DFT results

Experiment gives PbTiO3 (P4mm) a formation enthalpy of -1191 kJ/mol (single crystal, 298 K, Knudsen effusion mass spectrometry with DSC heat capacities).
Task: estimate the HSE06 result for PbTiO3 in C2/m.
Answer: E_f -2.34 eV per atom

Task: estimate the HSE06 result for Ir2Pt2Cu3 in P-1.
Answer: computed band gap E_g 0.00 eV

Task: estimate the optB86b-vdW result for Sn4BiTe5 in I4/m.
Answer: electronic DOS in a window of about ±0.2 eV centered on the Fermi energy 0.457 states/eV per atom

Task: estimate the PBEsol result for Li3SbO4 in P2/c.
Answer: computed largest gap near E_F 3.207 eV and computed gap between the highest occupied and lowest unoccupied levels 3.207 eV

Q: What does r2SCAN+D3(BJ) give for Sc6In2O(111) in Fm-3m (5.1-Å-thick slab)?
A: The E_surf is 1.50 J m-2.

Task: estimate the PET-OMat-S (machine-learned potential) result for CoNi3Cu3 in Cm.
Answer: volume per atom 11.2 Å³ per atom

Task: estimate the r2SCAN result for a P_B center in CrB-type NbB in Cmcm (1 in every 14 substituted).
Answer: electronic DOS in a window of about ±0.4 eV centered on the Fermi energy 0.275 states/eV per atom

Q: What does r2SCAN+D3(BJ)-ATM give for a neutral Vac_As center (next to 4 Nb and 2 Ta) in TaNb7As3P5 in C2 (32-atom host supercell, chemical potentials taken from the elemental phases)?
A: The formation energy E_f is 4.15 eV.

Task: estimate the r2SCAN result for TaPd2Zn(110) in P4/mmm (8.0-Å-thick slab).
Answer: E_surf 2.07 J m-2

Q: What does SCAN+rVV10 give for a neutral Mo_V center (site 1 of 2) in V2TiMoS8 in Pmm2 (periodic cell with 24 atoms)?
A: The electronic DOS in a window of about ±0.4 eV centered on the Fermi energy is 0.330 states/eV per atom, the spin polarisation of the electronic states near the Fermi level is -4.07 %, the cell spin magnetic moment is 4.247 Bohr magnetons and the max. atomic spin moment m_s is 1.030 Bohr magnetons.

Task: estimate the PBEsol result for MoCr3Rh4(100) in I4/mmm (9.3-Å-thick slab) (remark: not the ground state; doubtful).
Answer: E_surf 2.94 J m-2

Q: What does vdW-DF2 give for K2Na2PdPtAs4 in C2/m?
A: The m_h* (harmonic average over directions) is 0.378 m_e and the mixing energy relative to KNaPdAs2 and KNaPtAs2 in the Cmcm structure is -1.591 meV/atom.

Task: estimate the LDA result for Cu substituting for Cr in Cr in Im-3m (1 in 32) (remark: doubtful: it includes the strain energy of another functional's geometry).
Answer: substitution energy E_sub 1.24 eV

Task: estimate the PBEsol result for InAlBP3(100) in Pmn2_1 (11.1-Å-thick slab).
Answer: E_surf 0.64 J m-2

Task: estimate the PET-OMat-S (machine-learned potential) result for RbK3Na2As2(11-20) in P3m1 (5.3-Å-thick slab).
Answer: E_surf 0.18 J m-2

Q: What does PBEsol give for the (11-20) surface of Hg2Zn3Se3Te2 in R3m (4.2 Å film)?
A: The valence band maximum below the vacuum level is 5.47 eV.

Task: estimate the PBEsol result for Y2PdAs2(10-10) in P6_3mc (3.7-Å-thick slab).
Answer: electron work function 3.83 eV

Task: estimate the HSE06 result for FrLiPo(100) in P4/nmm (12.9-Å-thick slab).
Answer: computed lowest direct bandgap 1.880 eV

Q: What does r2SCAN give for MgSc2Si2 in P4/mbm?
A: The E_f is -0.72 eV per atom.

Q: What does PET-OMat-S (machine-learned potential) give for CaMgBi in I4/mmm (remark: without LO-TO splitting)?
A: The highest optical phonon frequency at Γ is 214 cm^-1.

Q: What does PBEsol+DMFT give for a neutral Vac_Ni center (site 1 of 2) in AgNiSO4F in P-1 (periodic cell with 32 atoms)?
A: The largest local d moment surviving at long times in the paramagnet is 1.892 Bohr magnetons and the highest instantaneous on-site magnetic moment of the d electrons is 1.920 Bohr magnetons.

Q: What does r2SCAN give for a Mn_Mo center in MoFe4Pt in F-43m (1 in every 4 substituted) (remark: doubtful)?
A: The substitution energy E_sub is 0.13 eV.

Q: What does PET-MAD-S 1.6 (machine-learned potential) give for Y3Cu2AgAl3 in P-6?
A: The E_f is -0.49 eV per atom.

Task: estimate the HSE06+D3(BJ) result for SnGeBi4Se8 in Cm.
Answer: computed lowest direct bandgap 0.222 eV

Task: estimate the PBEsol result for Ba2MgAu6Si in R-3m.
Answer: volume per atom 23.8 Å³ per atom

Task: estimate the r2SCAN+rVV10 result for a Sn_Fe center in NaFeO2 in Pc (1 in every 8 substituted).
Answer: cell spin magnetic moment 4 Bohr magnetons and max. atomic spin moment m_s 3.692 Bohr magnetons

Q: What does PET-OMat-S (machine-learned potential) give for Hf3MnIr2 in P4/mmm?
A: The volume per atom is 17.0 Å³ per atom.

Task: estimate the r2SCAN result for Ag2HgSnSSe3 in Cm.
Answer: computed gap between the highest occupied and lowest unoccupied levels 0.034 eV

Q: What does PBEsol give for Ti4CoZn3(110) in P4/mmm (6.4-Å-thick slab)?
A: The nearest-neighbor distance averaged over all atoms is 2.576 Å, the film thickness measured between the outermost atomic centers is 4.419 Å and the smallest interatomic separation is 2.358 Å.

Task: estimate the rVV10 result for SnGe4Te5(010) in Cm (6.3-Å-thick slab).
Answer: computed band gap E_g 0.36 eV

Task: estimate the HSE06 result for a neutral La_Rh center in La2Rh3Zn in R-3m (24-atom host supercell, chemical potentials taken from the elemental phases) (remark: doubtful: it includes the strain energy of another functional's geometry).
Answer: formation energy E_f 3.40 eV

Task: estimate the r2SCAN result for Al3PAs2 in P6_3mc.
Answer: volume per atom 22.1 Å³ per atom